Q: What does r2SCAN give for a vanadium-for-In substitution in tetragonal InAgS$_{2}$ (substituted fraction x = 1/10)?
A: The theoretical maximum gap around the Fermi energy is 0.684 eV and the theoretical gap between the highest occupied and lowest unoccupied levels is 0.684 eV.
Experiment gives undoped InAgS2 (chalcopyrite, I-42d) a band gap of 1.91 eV (300 K, direct, photoconductivity).

Q: What does evGW0@r2SCAN give for ordered Cd$_{0.75}$Hg$_{0.25}$S$_{0.75}$Se$_{0.25}$ [Amm2, No. 38]?
A: The theoretical maximum gap around the Fermi energy is 1.085 eV and the theoretical gap between the highest occupied and lowest unoccupied levels is 1.085 eV.

Task: estimate the PBEsol+D3 result for a neutral vacancy on the Zn sublattice (V$_\text{Zn}$) (site 5 of 6) in Zn$_{6}$MgO$_{7}$ [R3m, No. 160] (supercell of 42 atoms).
Answer: theoretical maximum gap around the Fermi energy 0.854 eV and theoretical gap between the highest occupied and lowest unoccupied levels 0.000 eV

Task: estimate the HSE06 result for a neutral vacancy on the As sublattice (V$_\text{As}$) (site 1 of 4) in Ga$_{3}$PAs$_{2}$ [P3m1, No. 156] (supercell of 36 atoms).
Answer: theoretical maximum gap around the Fermi energy 0.312 eV and theoretical gap between the highest occupied and lowest unoccupied levels 0.000 eV

Q: What does TASK give for Al$_{5}$GaAs$_{4}$Sb$_{2}$ [P2, No. 3]?
A: The theoretical maximum gap around the Fermi energy is 1.739 eV and the theoretical gap between the highest occupied and lowest unoccupied levels is 1.739 eV.

Q: What does M08-HX give for a Mn-for-Cu substitution (Mn$_\text{Cu}$) in 3R-GaCuO$_{2}$ (14.3% Mn-doped) (remark: doubtful)?
A: The theoretical maximum gap around the Fermi energy is 3.480 eV.
As measured, undoped GaCuO2 (R-3m) has a band gap of 2.55 eV (powder, optical absorption).

Task: estimate the HSE06 result for EuMoO4 [C2/c].
Answer: theoretical maximum gap around the Fermi energy 1.551 eV, theoretical gap between the highest occupied and lowest unoccupied levels 1.551 eV and largest on-site spin moment 6.866 μ_B

Q: What does r2SCAN give for a Pt-for-Mg substitution (Pt$_\text{Mg}$) (3-fold site) in Mg$_{3}$BN$_{3}$ [P6$_{3}$/mmc, No. 194] (substituted fraction x = 1/24)?
A: The theoretical maximum gap around the Fermi energy is 0.892 eV and the theoretical gap between the highest occupied and lowest unoccupied levels is 0.000 eV.